DFT results

HSE06 gives InBa3S4Cl (I4/mcm) a theoretical least direct gap of 4.00 eV. BEEF-vdW, with its ensemble's spread predicts that Ru3Sn7 (Im-3m) has a formation energy of -0.15 eV per atom. BEEF-vdW predicts that EuKGeS4 (P2_1) has a formation energy of -1.14 eV per atom. As measured, BiI3 (R-3) has an optical gap of 1.67 eV (rhombohedral R-3, single crystal). evGW0 gives rhombohedral bismuth triiodide (at the r2SCAN+rVV10 geometry) a theoretical band gap of 3.73 eV. r2SCAN0 predicts that La4Cu6MnS10 (P-1) (remark: in its own antiferromagnetic order) has a magnetic moment of 0.00 μB per atom. AM05 predicts that intermetallic Zr3Al (Pm-3m) has a magnetic moment of 0.00 μB per atom. In the lab, Eu3In2P4 (Pnnm) shows a = 6.699, b = 16.097, c = 4.271 Å (90 K, diffraction, on the paper's own axes). rVV10 predicts that europium indium phosphide (Eu3In2P4) (Pnnm) has a lattice constant a of 6.544 Å, a lattice constant b of 16.059 Å and a lattice constant c of 4.338 Å. PBE0 gives Cu3Ba4Ge20 clathrate a formation energy of -0.29 eV per atom. HSE06, corrected for spin-orbit coupling predicts that cubic rubidium hexaiodotellurate has a formation energy of -0.82 eV per atom. PBE0 gives geikielite (MgTiO3) (R-3) an electronic permittivity of 4.06. Experiment gives OsO2 (P42/mnm) a = 4.51, c = 3.19 Å (tetragonal). RPBE gives rutile-type osmium dioxide a lattice constant a of 4.543 Å and a lattice constant c of 3.217 Å. Experimentally, InP (F-43m) has a highest zone-centre phonon of 304 cm⁻¹ (at room temperature, by Raman scattering, on a single crystal). rev-vdW-DF2 gives zinc-blende InP (F-43m) (remark: without LO-TO splitting) a highest zone-center phonon of 290 cm⁻¹.